Q: What does AM05 give for rock-salt PbSe (Fm-3m)?
A: The calculated smallest direct gap is 0.395 eV.
As measured, it has a smallest direct gap of 0.29 eV (rocksalt, 300 K).

Q: What does vdW-DF-cx give for a sheet of InSbSe3 (R3m) (1 layer)?
A: The calculated smallest direct gap is 1.266 eV.
In experiments on bulk InSbSe3 (Pnma), the band gap is 0.92 eV (optical measurement).

Task: estimate the HSE06@PBE result for a freestanding sheet of orthorhombic germanium(II) sulfide (2 layers).
Answer: calculated smallest direct gap 2.119 eV
In the lab, bulk GeS (Pnma) shows a smallest direct gap of 1.6 eV (single crystal, room-temperature absorption).

Q: What does HSE06@PBE give for a freestanding sheet of ZnSnSe2 (R3m) (1 layer)?
A: The calculated smallest direct gap is 2.204 eV.